First-principles data

Compound; Space group; System; Functional; Remark; Result; lab value
InAlN2; I-42d; -; GW (G₀W₀@PBE); -; calculated smallest direct gap 2.389 eV; Al0.5In0.5N (alloy, wurtzite, P63mc): optical gap = 2.56 eV (film, sputtered on sapphire, degenerate n-type 10^20-10^21 cm-3, Burstein-Moss shifted)
Al2SSe; -; two-dimensional crystal, strained -1% along both in-plane axes; MACE-MPA-0 (machine-learned potential); -; "energy relative to the unstrained cell 2.031 meV/atom; mean in-plane stress, positive in tension -1.157 N/m"; -
simple cubic Ge; -; -; DFT (PBE); -; volume 20 Å³ per atom; Ge (Fd-3m): volume = 22.63 Å³/atom (298 K, diffraction)
GePS3; Pc; -; vdW-DF2; -; hole mass (harmonic mean over directions) 1.444 m_e; -
pyrite-type RhSe2; Pa-3; -; DFT (PBE); without LO-TO splitting; highest zone-center phonon 216 cm⁻¹; -
K2NbS6Ta; Fm-3m; -; SevenNet-0 (machine-learned potential); -; formation energy -0.9 eV per atom; -
cubic CsI3Sn; -; -; DFT (PBEsol); -; volume 47 Å³ per atom; CsI3Sn (Pnma): volume = 43.59 Å³/atom (300 K, diffraction)
S2Sb2SnTe2; -; two-dimensional crystal, strained +4% along both in-plane axes; revPBE; doubtful; ionization energy 5.2 eV; -
S2V; Pa-3; under biaxial strain of +2% in the (001) plane; DFT (PBE); -; largest spin moment on one atom 1.527 μB; -
IrNiSi4; R-3m; -; DFT (PBE); -; density of states within about 0.2 eV of the Fermi level 0.228 states/eV per atom; -
CoCuRu2; Pmm2; -; PET-OMat-S (machine-learned potential); -; formation energy 0.2 eV per atom; -
CF5Y3; P-62m; external pressure of 6 GPa; GW (G₀W₀@PBE); -; calculated band gap 1.9 eV; -
AlLaO3; I4/mcm; -; DFT (PBE); -; formation energy -3.3 eV per atom; AlLaO3 (perovskite, R-3c): formation enthalpy = -1801.6 kJ/mol, or -3.7345 eV/atom (298 K)
Co3Ge4Mo; R3; -; r2SCAN meta-GGA; doubtful: it includes the strain energy of another functional's geometry; formation energy 0.0 eV per atom; -
Al5AsSb4; I-4; -; DFT-LDA; -; hole mass (harmonic mean over directions) 0.187 m_e; -
GaAlAs2; Cc; -; DFT (PBE); doubtful: it includes the strain energy of another functional's geometry; formation energy -0.4 eV per atom; -
Mo3S8W; P-6m2; (0001)-plane biaxial strain: +1%, cell clamped out of plane; optB88-vdW; -; calculated smallest direct gap 1.465 eV; -
HfTiSe4; P21/m; -; HSE03; -; calculated band gap 0.9 eV; -
CSi; Imm2; -; r²SCAN+D3(BJ); -; calculated band gap 0.0 eV; CSi (6H, P63mc): band gap = 3.02 eV (indirect)
NaLiSb2F12; R-3m; +0.8% biaxial strain in the (10-10) plane; PET-OMat-S (machine-learned potential); -; "energy relative to the unstrained cell 0.253 meV/atom; mean in-plane stress, positive in tension 0.293 GPa"; -
BiGaO6Pb2; P4/mmm; -; LAK; doubtful; density of states within about 0.2 eV of the Fermi level 0.042 states/eV per atom; -
Al2PAs; R3m; -; HSE06 hybrid DFT; -; calculated smallest direct gap 3.013 eV; -
MoS4W; -; two-dimensional crystal, +1% in-plane uniaxial strain perpendicular to the shortest lattice vector; DFT (PBE); -; electron affinity 4.1 eV; -
AlCu2Ti; P4/mmm; -; r2SCAN meta-GGA; -; "density of states within about 0.2 eV of the Fermi level 0.806 states/eV per atom; mean Fermi velocity 3.500 10⁵ m/s; shear modulus (Hill average) 54.22 GPa; Young's modulus (Hill average) 144.1 GPa; elastic constant C11 226.1 GPa; elastic constant C12 67.94 GPa"; -